Computed values

Calculations on an Au dopant on a Zn site (Au_Zn) (site 2 of 3) in Ca2PdPt3Zn4 (P-4m2, #115) (1 out of 16) with r2SCAN meta-GGA yield a D(E) averaged from about 0.4 eV below to about 0.4 eV above EF of 0.289 states/eV per atom.

Calculations on Cu2Hf (I4/mmm, #139) with SG4 yield a D(E) averaged from about 0.4 eV below to about 0.4 eV above EF of 0.435 states/eV per atom.

With DFT (PBEsol), we obtain for a neutral Au vacancy (Vac_Au) in AuV (P4/nmm, #129) (32-atom simulation cell) a D(E) averaged from about 0.4 eV below to about 0.4 eV above EF of 1.132 states/eV per atom.

With rVV10, we obtain for a neutral S vacancy (site 1 of 3) in TaSnS3Se (P3m1) (24-atom cell) a D(E) averaged from about 0.4 eV below to about 0.4 eV above EF of 0.311 states/eV per atom.

Calculations on Li substituting for Pd (site 2 of 2) in Ti3Pd4Ag (Pmma) (1 in 16) with DFT (PBEsol) yield a D(E) averaged from about 0.4 eV below to about 0.4 eV above EF of 0.890 states/eV per atom, a spin polarization near the Fermi level of 4.28 %, a total spin magnetic moment of the cell of 2.615 Bohr magnetons and a maximum local spin moment of 0.310 Bohr magnetons.

With r2SCAN meta-GGA, we obtain for a Cu dopant on a Pd site (Cu_Pd) (site 3 of 4) in In2NiPd9 (P4/mmm, #123) (1 out of 18) a D(E) averaged from about 0.4 eV below to about 0.4 eV above EF of 0.789 states/eV per atom.

With DFT (PBEsol), we obtain for a Ge dopant on a Si site (Ge_Si) in CFe2SiU (Cmcm, #63) (x_Ge = 25%) a D(E) averaged from about 0.4 eV below to about 0.4 eV above EF of 1.336 states/eV per atom, a spin polarization near the Fermi level of 18.99 %, a total spin magnetic moment of the cell of 3.195 Bohr magnetons and a maximum local spin moment of 0.760 Bohr magnetons.

With vdW-DF-cx, we obtain for GeNb2Ni2Si (Pmc2_1, #26) a D(E) averaged from about 0.4 eV below to about 0.4 eV above EF of 0.628 states/eV per atom.

With r2SCAN meta-GGA, we obtain for L10 FePt a D(E) averaged from about 0.4 eV below to about 0.4 eV above EF of 0.608 states/eV per atom, a spin polarization near the Fermi level of -54.94 % and a maximum local spin moment of 3.281 Bohr magnetons. Experimentally, it has an ordered moment of 2.8 μB (for Fe, by neutron diffraction, on a bulk sample).

Calculations on In3LuNi3Y2 (Amm2, #38) with DFT (PBEsol) yield a D(E) averaged from about 0.4 eV below to about 0.4 eV above EF of 0.690 states/eV per atom and an YNiIn–LuNiIn mixing energy (P-62m endmembers as reference) of 1.246 meV/atom.

With HSE06 hybrid DFT, we obtain for N4Sc4Zr (I4/m, #87) a D(E) averaged from about 0.4 eV below to about 0.4 eV above EF of 0.276 states/eV per atom.

With DFT (PBEsol), we obtain for a Sb dopant on a Pb site (Sb_Pb) in Au2PbY2 (P4_2/mnm, #136) (1 out of 8) a D(E) averaged from about 0.4 eV below to about 0.4 eV above EF of 0.479 states/eV per atom.

With HSE06 hybrid DFT, we obtain for a P dopant on a C site (P_C) in B2CU (R-3m, #166) (1 out of 6) a D(E) averaged from about 0.4 eV below to about 0.4 eV above EF of 0.242 states/eV per atom, a spin polarization near the Fermi level of 14.69 %, a total spin magnetic moment of the cell of 10.93 Bohr magnetons and a maximum local spin moment of 1.644 Bohr magnetons.

With r2SCAN meta-GGA, we obtain for a neutral Ru-on-Al antisite (Ru_Al) in Al4CuRu (P4/mmm, #123) (24-atom simulation cell) a D(E) averaged from about 0.4 eV below to about 0.4 eV above EF of 0.471 states/eV per atom.

Calculations on As2Au2BiPd2SbSr2 (Imma, #74) with v2-sregTM yield a D(E) averaged from about 0.4 eV below to about 0.4 eV above EF of 0.428 states/eV per atom.

Calculations on a neutral Co vacancy in Mg2CoZn3 (R-3m) (24-atom cell) with r2SCAN meta-GGA yield a D(E) averaged from about 0.4 eV below to about 0.4 eV above EF of 0.397 states/eV per atom, a spin polarization near the Fermi level of -41.31 %, a total spin magnetic moment of the cell of 4.228 Bohr magnetons and a maximum local spin moment of 1.386 Bohr magnetons.

Calculations on Co3Fe2 (P-6m2, #187) with PBEsol+SOC (remark: doubtful) yield a D(E) averaged from about 0.4 eV below to about 0.4 eV above EF of 1.261 states/eV per atom, a maximum local spin moment of 1.572 Bohr magnetons and a maximum magnitude of the site-projected orbital moment of 0.069 Bohr magnetons.

With r2SCAN meta-GGA, we obtain for Ga3MgPt3 (R-3, #148) a D(E) averaged from about 0.4 eV below to about 0.4 eV above EF of 0.242 states/eV per atom.

Calculations on Ta substituting for Zr in ZrPdNiSn (F-43m) (1 in 8) with HSE06 hybrid DFT yield a D(E) averaged from about 0.4 eV below to about 0.4 eV above EF of 0.309 states/eV per atom.

Calculations on Hf2N (P-3m1) with r2SCAN meta-GGA yield a D(E) averaged from about 0.4 eV below to about 0.4 eV above EF of 0.597 states/eV per atom, a Hill-averaged shear modulus GH of 112.4 GPa, an E_Hill of 281.6 GPa, an elastic stiffness c11 of 375.2 GPa, an elastic stiffness c12 of 76.32 GPa and an elastic stiffness c13 of 108.0 GPa.

With DFT-LDA, we obtain for neutral interstitial B (B_i) in Al3Ca2Pt (P6_3/mmc, #194) (36-atom simulation cell) a D(E) averaged from about 0.4 eV below to about 0.4 eV above EF of 0.371 states/eV per atom.

Calculations on C2GeNb4Si (P-6m2, #187) with HSE06 hybrid DFT yield a D(E) averaged from about 0.4 eV below to about 0.4 eV above EF of 0.301 states/eV per atom.

Calculations on Si substituting for Ge (next to 4 Ge and 4 Zr) in ZrAuGe2 (P4/nmm) (1 in 16) with r2SCAN meta-GGA yield a D(E) averaged from about 0.4 eV below to about 0.4 eV above EF of 0.416 states/eV per atom.

With BLYP, we obtain for Ni6SnSr2 (C2/m, #12) a D(E) averaged from about 0.4 eV below to about 0.4 eV above EF of 1.306 states/eV per atom.

With AM05, we obtain for Pt substituting for Rh (site 2 of 2) in Ru3Rh2Co7 (P3m1) (12.5% Pt) a D(E) averaged from about 0.4 eV below to about 0.4 eV above EF of 1.180 states/eV per atom, a spin polarization near the Fermi level of -11.87 %, a total spin magnetic moment of the cell of 42.27 Bohr magnetons and a maximum local spin moment of 1.711 Bohr magnetons.

With r2SCAN+SOC, we obtain for Al3W (C2/m, #12) a D(E) averaged from about 0.4 eV below to about 0.4 eV above EF of 0.164 states/eV per atom.

With HSE06 hybrid DFT, we obtain for GeHf4Sn (P4/mcc, #124) a D(E) averaged from about 0.4 eV below to about 0.4 eV above EF of 0.327 states/eV per atom.

Calculations on AuCu2 (P6_3/mmc, #194) with WC yield a D(E) averaged from about 0.4 eV below to about 0.4 eV above EF of 0.323 states/eV per atom.

With DFT-LDA, we obtain for a Sn dopant on an Al site (Sn_Al) (site 1 of 2) in Al3O2Sc9 (P-3m1, #164) (1 out of 6) a D(E) averaged from about 0.4 eV below to about 0.4 eV above EF of 0.874 states/eV per atom.

With DFT (PBEsol), we obtain for the neutral B self-interstitial (B_i) in B6MoZr2 (P6/mmm, #191) (27-atom simulation cell) a D(E) averaged from about 0.4 eV below to about 0.4 eV above EF of 0.315 states/eV per atom.

With r2SCAN meta-GGA, we obtain for Hf3InN (Cmcm) a D(E) averaged from about 0.4 eV below to about 0.4 eV above EF of 0.462 states/eV per atom.

With r2SCAN meta-GGA, we obtain for In substituting for Ge in L12 Ni3Ge (Pm-3m) (1 in 8) a D(E) averaged from about 0.4 eV below to about 0.4 eV above EF of 0.722 states/eV per atom.